Calculated properties

formula	space group	system	theory	remark	calculated band gap [eV]	experimental value
Cu1 P3 Si2	Imm2	pressurized to 6 GPa	PBE0	-	0.90	-
BaSr2Y	P4/mmm	-	HSE03	-	0.00	-
Mo4 Ru3 W1	P4/mmm	fixed Ti$_{4}$WRu$_{3}$ cell	r²SCAN+rVV10	-	0.00	-
Ag1 In3 Ir2	P4/mmm	fixed Cd$_{3}$Ir$_{2}$Ag cell	LDA	-	0.00	-
Mg1 O3 Zn2	P$\bar{3}$m1	-	PBEsol	-	1.90	Mg1 O3 Zn2 (alloy, P63mc): band gap 3.99 eV (film, optical transmission)
Ge2 Ni1 Pd1 Si2	R$\bar{3}$m	-	OFR2	-	0.00	-
Fe3 Ga1 In2 Ir3 Ti3	Imm2	-	r²SCAN	doubtful: the gap is so narrow that the bands may be crossed or inverted	0.08	-
C1 Ge3	R$\bar{3}$m	(0001) in-plane biaxial strain of +1.6%	r²SCAN	-	0.00	-
Bi1 In1 Sb2 Se2 Te4	Pm	-	HSE06+D3(BJ)	-	0.47	-
Ti3CuAl2	Pm	-	HSE06	-	0.00	-
Ga1 N3 Sc2	P3m1	fixed In$_{2}$GaN$_{3}$ cell	HSE06	-	3.17	-
La2 O6 Sn1 Sr1	R$\bar{3}$	-	HSEsol	-	5.23	-
Cr1 Ir1 Ta2	P4/mmm	(001) in-plane biaxial strain of -1.2%	HSE06	-	0.00	-
corundum-type In2O3	R-3c	-	HLE16	-	2.18	optical gap 3.7 eV (corundum (α))
Au1 Cr1 S2	R$\bar{3}$m	(10$\bar{1}$0) in-plane biaxial strain of +2%	r²SCAN	-	1.01	-
AuB	P4/nmm	-	rSCAN	-	0.00	-